PET-MAD-S 1.6 (machine-learned potential) gives Ga3PAsSb [Cm] a mean atomic volume of 23.7 Å3/atom.
vdW-DF2 predicts that WHfSe4 [P1, no. 1] has a mean atomic volume of 25.2 Å3/atom.
MACE-MPA-0 (machine-learned potential) gives MnFeCo2 [P4/mmm, no. 123] a mean atomic volume of 11.7 Å3/atom.
r2SCAN meta-GGA predicts that BAlN2 [P3m1] has a mean atomic volume of 8.2 Å3/atom.
SevenNet-0+D3(BJ) (machine-learned potential) predicts that ordered Hf0.25Zr0.25Ti0.5O2 [C222, no. 21] has a mean atomic volume of 13.0 Å3/atom.
DFT (PBEsol) gives HfTaNbC3 [I4mm] a mean atomic volume of 11.3 Å3/atom.
DFT (PBE) predicts that NaYO2 (sodium yttrium oxide) [R-3m, no. 166] has a mean atomic volume of 14.1 Å3/atom. Experimentally, NaYO2 (C2/c) has a volume of 13.62 Å³/atom (diffraction).
r2SCAN+D3(BJ)-ATM gives rock-salt zirconium carbide [Fm-3m, no. 225] a mean atomic volume of 13.0 Å3/atom. Experimentally, it has a volume of 12.98 Å³/atom (298 K, diffraction).
TPSS gives Ba4AlFeNb2O12 [Amm2] (remark: doubtful) a mean atomic volume of 13.1 Å3/atom.
DFT (PBEsol) gives L10 NiFe [P4/mmm] a mean atomic volume of 10.8 Å3/atom. Experiment gives it a volume of 11.49 Å³/atom (diffraction).
r2SCAN meta-GGA gives LaGeSn [I-4m2, no. 119] a mean atomic volume of 27.5 Å3/atom.
optB88-vdW predicts that ordered Hf0.5Ti0.5NBr [P21/m, no. 11] has a mean atomic volume of 19.9 Å3/atom.
MACE-MPA-0 (machine-learned potential) predicts that ordered GaSb0.25As0.75 [P-43m, no. 215] has a mean atomic volume of 25.1 Å3/atom.
DFT (PBEsol) predicts that Co3RuSi8 [Pm-3m] has a mean atomic volume of 13.1 Å3/atom.
PET-OMat-S (machine-learned potential) predicts that ordered CaBr1.5Cl0.5 [Pm, no. 6] has a mean atomic volume of 33.0 Å3/atom.
DFT (PBEsol) gives delta′-niobium nitride [P63/mmc, no. 194] a mean atomic volume of 10.4 Å3/atom. As measured, it has a volume of 10.55 Å³/atom (diffraction).